DFT results

tetragonal ordered PbHf0.5Ti0.5O3 (P4/mmm), at 5 GPa | PBE0 | calculated band gap: 3.53 eV
Cs2SnCl3I3 (R3m) | GGA-PBEsol | lattice constant a: 7.977 Å | lattice constant c: 18.80 Å | density: 4.191 g/cm³ | mean distance to the nearest neighbour: 2.889 Å
tetragonal strontium titanate, +2% uniaxial strain along [001] | PET-OMat-S (machine-learned potential) (remark: without LO-TO splitting) | top optical phonon: 779 cm-1; vs experimental value: unstrained SrTiO3 (cubic perovskite, Pm-3m): highest zone-centre phonon = 546.1 cm⁻¹ (single crystal, 300 K, FTIR reflectivity)
Hf2CSi (R-3m) | LDA | density of states within about 0.2 eV of the Fermi level: 0.364 states/eV per atom
Fe (I4/mmm), +2.4% biaxial strain in the (001) plane | r²SCAN | net moment: 0.00 μB/atom; vs experimental value: Fe (bct, I4/mmm): saturation moment per atom = 2.2 μB (40 K, 0.8 nm film on MgO(001), Au capped, polarised neutron reflection)
LiBaGaP2 (I-4m2), -1% uniaxial strain along [001] | MACE-MPA-0 (machine-learned potential) | volume: 21.8 Å³/atom
LiPdGaH6 (P-31c) | PET-MAD-S 1.6 (machine-learned potential) | bulk modulus: 58 GPa
trigonal ordered In0.5Ga0.5P (P3m1) | GFN1-xTB (tight binding) | volume: 24.1 Å³/atom
ZnTe (F-43m) | GGA-PBEsol | calculated band gap: 1.23 eV; vs experimental value: band gap = 2.25 eV (cubic, 300 K)
tetragonal ordered KBr0.5I0.5 (P4/mmm) | rSCAN | calculated smallest direct gap: 3.947 eV
SrRuO3 (Pnma), -3% uniaxial strain along [001] | SevenNet-l3i5 (machine-learned potential) | energy relative to the unstrained cell: 4.569 meV/atom | uniaxial stress, positive in tension: -3.762 GPa
tetragonal Ti2PdZn (P4/mmm), +1% biaxial strain in the (001) plane | GGA-PBE | density of states within about 0.2 eV of the Fermi level: 1.117 states/eV per atom | mean Fermi velocity: 2.577 10⁵ m/s | energy relative to the unstrained cell: 0.526 meV/atom | mean in-plane stress, positive in tension: 0.825 GPa
trigonal ordered Cd0.5Hg0.5Se (P3m1) | Stillinger-Weber (force field) | shear modulus (Hill average): 24.62 GPa | Young's modulus (Hill average): 63.89 GPa | elastic constant C11: 87.38 GPa | elastic constant C12: 36.98 GPa | elastic constant C13: 33.35 GPa | elastic constant C33: 91.07 GPa
AgCo2Ni (P4mm), on the lattice of FeCo2Ni | GGA-PBE | Drude plasma energy (along c): 5.535 eV | resistivity times mean free path, ρλ (mean over directions): 6.539 10⁻¹⁶ Ω m² | resistivity times mean free path, ρλ (in the basal plane): 5.611 10⁻¹⁶ Ω m² | resistivity times mean free path, ρλ (along c): 9.774 10⁻¹⁶ Ω m²
orthorhombic ordered In0.5Ga0.5P0.75Sb0.25 (Amm2), -1.6% uniaxial strain along [100] | r²SCAN | energy relative to the unstrained cell: 2.009 meV/atom | uniaxial stress, positive in tension: -1.607 GPa
ThTi2O6 (C2/m), +1% uniaxial strain along [001] | r²SCAN | hole mass (harmonic mean over directions): 1.334 m_e | energy relative to the unstrained cell: 0.933 meV/atom | uniaxial stress, positive in tension: 2.295 GPa
rhombohedral boron suboxide (R-3m), +1.6% uniaxial strain along [1-100] | PBEsol+D3(BJ) (remark: doubtful) | hole mass (harmonic mean over directions): 0.535 m_e
L10 AuCu (P4/mmm) | PW91 (remark: doubtful: it relaxed to a cell whose proportions differ from the given one's by over 8%) | density of states within about 0.2 eV of the Fermi level: 0.307 states/eV per atom | mean Fermi velocity: 10.14 10⁵ m/s
tetragonal Sr2TiMnO6 (P4/mmm) | LDA (remark: not the ground state) | lattice constant a: 3.815 Å | lattice constant c: 7.567 Å | density: 5.639 g/cm³ | mean distance to the nearest neighbour: 2.038 Å | shortest distance from O to its first shell of neighbours: 1.844 Å | longest distance from O to its first shell of neighbours: 1.939 Å
Si3CO8 (C2), +1.5% biaxial strain in the (001) plane | PBE0@PBE | calculated smallest direct gap: 8.558 eV
cubic niobium disilicide (Fm-3m) | GGA-PBEsol | volume: 17.9 Å³/atom; vs experimental value: NbSi2 (P6222): volume = 14.60 Å³/atom (diffraction)
tetragonal yttrium oxyselenide (I4/mmm) | MACE-MPA-0 (machine-learned potential) | volume: 17.9 Å³/atom
isoferroplatinum (FePt3) | r²SCAN (remark: not the ground state) | density of states within about 0.2 eV of the Fermi level: 0.742 states/eV per atom | mean Fermi velocity: 4.237 10⁵ m/s | spin polarisation near the Fermi level: -23.79 % | largest spin moment on one atom: 3.527 μB; vs experimental value: ordered moment = 3.3 μB (for Fe)
hexagonal Sc2YAlO6 (P-6m2) | PW91 (remark: doubtful: it includes the strain energy of another functional's geometry) | energy of formation: -3.27 eV/atom